First-principles data

Task: estimate the PET-OMat-S (machine-learned potential) result for trigonal InGa2NAs2 (space group P3m1, trigonal).
Answer: atomic volume 21.4 A^3/atom

Task: estimate the r2SCAN result for hexagonal Ru2Si (space group P63/mmc, hexagonal).
Answer: DOS near EF (about ±0.2 eV) 1.268 states/eV per atom

Task: estimate the PBEsol result for V2TiSi2C5 (space group P3m1) (-0.5% biaxial strain in the (0001) plane) (remark: doubtful: the average over energy may be far from the value at the Fermi level itself, and can even change the other way).
Answer: DOS near EF (about ±0.2 eV) 0.446 states/eV per atom

Q: What does SOGGA11-X give for monoclinic RbUO3Cl (space group P21/m, monoclinic) (+2% strain applied along the [100] axis)?
A: The calculated direct band gap is 6.244 eV.

Task: estimate the r2SCAN result for Rb2Na2Au2SbP (space group Pm).
Answer: calculated energy gap 0.57 eV

Task: estimate the PET-OMat-S (machine-learned potential) result for orthorhombic CoAlSi (space group Pnma, orthorhombic).
Answer: bulk elastic modulus 132 GPa

Q: What does r2SCAN give for cubic TaGe (space group F-43m, cubic)?
A: The DOS near EF (about ±0.2 eV) is 0.693 states/eV per atom and the average Fermi velocity is 4.332 10⁵ m/s.

Task: estimate the r2SCAN+D3(BJ) result for monoclinic C10H16N4O4 (space group P21/c, monoclinic) (under 3 GPa pressure).
Answer: calculated direct band gap 3.456 eV

Q: What does r2SCAN give for monoclinic Ta2IrNi8 (space group C2/m, monoclinic)?
A: The calculated energy gap is 0.00 eV.

Q: What does r2SCAN give for triclinic Y3CuO6 (space group P-1, triclinic)?
A: The E_form is -3.08 eV per atom.

Q: What does r2SCAN give for orthorhombic ordered CaAl1.5Ga2.5 (space group Amm2, orthorhombic) ((010)-plane biaxial strain: +3%) (remark: doubtful)?
A: The strain energy is 13.10 meV/atom.

Q: What does rVV10 give for monoclinic C5H8N4O4 (space group Cc, monoclinic) (under 6 GPa pressure)?
A: The atomic volume is 7.7 A^3/atom.
Experiment gives C5H8N4O4 (Cc) at ambient pressure a volume of 9.56 Å³/atom (293 K, diffraction).

Task: estimate the PET-OMat-S (machine-learned potential) result for tetragonal ordered W0.5Mo2.5Al (space group P-4m2, tetragonal).
Answer: arithmetic mean of the Voigt and Reuss shear moduli 117.2 GPa, Young's modulus (Voigt–Reuss–Hill average) 298.5 GPa, single-crystal elastic constant C11 463.6 GPa, single-crystal elastic constant C12 107.0 GPa, single-crystal elastic constant C13 120.0 GPa and single-crystal elastic constant C33 363.7 GPa

Q: What does PBEsol give for tetragonal V7Ge (space group I4/mmm, tetragonal)?
A: The E_form is -0.14 eV per atom.

Task: estimate the MS0 result for tetragonal CoNiAl2 (space group P4/mmm, tetragonal).
Answer: DOS near EF (about ±0.2 eV) 0.424 states/eV per atom and average Fermi velocity 4.670 10⁵ m/s

Task: estimate the HSE06 result for tetragonal ordered Si0.5Ge0.5O2 (space group I-4, tetragonal).
Answer: energy at which optical absorption first reaches 10 per micrometre 7.943 eV, reflectivity R(λ = 589 nm) 3.700 %, refractive index at 589 nm 1.476, extinction coefficient k at 589 nm 0.000 and refractive index at 193 nm 1.606